Simulation summary

We ran DFT (r2SCAN) on MnCo5Ga4 [No. 123] and found that its volume is 11.7 Å³ per atom.
We ran DFT (r2SCAN) on Fe11Co5 [P4/mmm] and found that its largest atomic moment is 2.92 μB, its magnetisation is 2.47 T and its size of the spin polarisation at Fermi level is 33 %.
When Y3MnO7 [No. 38] is calculated with DFT (r2SCAN), the net magnetic moment is 0.18 μB per atom.
When MgIn8 [No. 139] is calculated with DFT (r2SCAN), the net magnetic moment is 0.00 μB per atom.
When Y2SeS2 [No. 71] is calculated with hybrid DFT (HSE06) (remark: with a line 76% as strong at 308 cm⁻¹), the strongest Raman line above 50 cm⁻¹ in HSE06 is 171 cm⁻¹.
We ran r2SCAN+U on LiFeMoO4Cl [No. 11] and found that its shear modulus is 25 GPa and its Young's modulus is 65 GPa.
When BaIn2Bi [No. 63] is calculated with r2SCAN+rVV10, the net magnetic moment is 0.00 μB per atom.
When 6H-BaTcO3 is calculated with DFT (r2SCAN), the density is 6.94 g/cm³, the energy above competing phases is -73 meV/atom and the cohesive energy is 5.78 eV/atom.
We ran AFQMC on cohesion (with the RPA's size correction) on CdSc2O4 [No. 227] and found that its cohesive energy by AFQMC is 6.009 eV per atom and its share of the cohesive energy that comes from correlation is 33 %.
We ran DFT (r2SCAN) on Y4Co3Cu [Pmm2] (remark: the magnetic order is undecided) and found that its net magnetic moment is 0.00 μB per atom.
We ran DFT (r2SCAN) on HgMoO4 [No. 15] and found that its net magnetic moment is 0.00 μB per atom.
We ran DFT (r2SCAN) on SrB4O6F2 [P-1] and found that its net magnetic moment is 0.00 μB per atom.
When Bi2CuO4 [No. 130] is calculated with r2SCAN+U+rVV10, the bulk modulus is 67 GPa.
When schiavinatoite (NbBO4) is calculated with DFT (r2SCAN), the density is 5.23 g/cm³, the energy above competing phases is -53 meV/atom and the cohesive energy is 6.80 eV/atom. As measured, it has a density of 5.27 g/cm³ (zircon type, X-ray density).
When BaCa2Cl6 [No. 162] is calculated with hybrid DFT (HSE06), the computed band gap is 7.00 eV.
We ran r2SCAN+U with independent particles and HSE06's gap, where absorption reaches 1 per μm on Ni2GeO4 [Fd-3m] (gap: HSE06, wavelength: 589, thickness: 500) (remark: 0.89 eV above the gap) and found that its photon energy at which absorption reaches 1 per μm is 4.79 eV.
When NaCaAs3O9 [No. 2] is calculated with r2SCAN+rVV10, the computed band gap is 3.87 eV.
We ran PBE0 on LiMnO2 [No. 59] and found that its volume is 9.2 Å³ per atom. Experiment gives it a volume of 9.24 Å³/atom (diffraction).
We ran r2SCAN+rVV10 on CdAl4Sb4S [No. 160] and found that its bulk modulus is 57 GPa.
When the MgCd3Te4 (001) surface [No. 38] is calculated with r2SCAN+rVV10, the surface energy is 0.46 J/m².
We ran DFT (r2SCAN) on defect zinc-blende Si3P4 and found that its volume is 18.8 Å³ per atom.
When SrPt2O6 [No. 162] (NSP calculation) is calculated with DFT (r2SCAN), the formation energy is -1.13 eV per atom.
When PtVO4 [No. 65] is calculated with r2SCAN+U, the formation energy is -1.62 eV per atom.
We ran r2SCAN+rVV10 on La4BiTe3 [No. 139] and found that its net magnetic moment is 0.00 μB per atom.